Computed values

crystal  space group  method  calculated band gap [eV]  observed
Ac<sub>2</sub>HfSe<sub>4</sub>S  Pbam  HSE  0.80  -
β-ThNi<sub>2</sub>P<sub>2</sub>  -  r²SCAN  0.00  -
TiCl<sub>2</sub>  P-3m1  rev-vdW-DF2  0.00  -
Na<sub>2</sub>Mg<sub>6</sub>O<sub>7</sub>  R-3m  r²SCAN  0.00  -
CuNiO<sub>2</sub>  P4/mmm  r2SCAN+U  0.00  CuNiO2 (phase not stated): band gap = 2.4 eV (sol-gel film on p-Si)
LiAsSe<sub>2</sub>  R-3  DD-r2SCANH with spin-orbit coupling  2.54  LiAsSe2 (Cc): band gap = 1.11 eV (powder)
CsBaAlF<sub>6</sub>  F-43m  HSE  9.34  -
CuGeSeI  P3m1  DD-r2SCANH with spin-orbit coupling  0.95  -
KAsO<sub>2</sub>  Pbcm  DD-r2SCANH with spin-orbit coupling  6.71  -
Na4Si5N8  C2  HSE  4.79  -
K<sub>2</sub>NiH<sub>6</sub>  Fm-3m  r²SCAN  3.75  -
Na<sub>2</sub>TiO<sub>2</sub>S  C2/c  HSE  3.89  -
rock-salt VN  Fm-3m  r²SCAN  0.00  band gap = 0 eV (NaCl type, a metal, no gap)
ZrNbTe<sub>4</sub>  P2/m  r2SCAN+D4  0.00  -
stranskiite (CuZn<sub>2</sub>(AsO<sub>4</sub>)<sub>2</sub>)  -  r²SCAN  1.81  -
RbIO<sub>3</sub>  R3m  HSE  3.97  band gap = 4.0 eV (powder)